Simulation summary

Crystal & Space group & Case & Method & Calculated smallest direct gap [eV] & observed \\
\hline
ZrO2 & P42/nmc & at 6 GPa & GW (G0W0 from PBE) & 5.689 & ZrO2 (tetragonal, P42/nmc): smallest direct gap = 5.87 eV (film, nanostructure, 5 nm layers in Al2O3 nanolaminate, Al2O3 absorption subtracted, optical transmission and reflection) \\
PdSeO4 & C2/c & - & TPSS & 1.661 & - \\
rhombohedral Ga$_{2}$Al$_{3}$P$_{2}$As$_{3}$ & R3m, rhombohedral & - & PBE+D3(BJ) & 1.023 & - \\
willemite-II Si$_{3}$N$_{4}$ & I-43d, cubic & - & PBE0 & 6.382 & Si3N4 (cubic spinel, Fd-3m): band gap = 4.8 eV (powder, soft X-ray absorption and emission spectroscopy) \\
Ba3Ti2SnO9 & Pmm2 & - & DFT (PBEsol) & 2.686 & - \\
CsInS3 & P21/c & - & HSE06@PBE & 3.132 & - \\
Mg2Si & Fm-3m & - & DFT (PBE) & 1.960 & smallest direct gap = 2.1 eV (fluorite, Γ15 to Γ1 transition, from optical spectra) \\
SnSi4C5 & P3m1 & - & DFT-LDA & 2.510 & - \\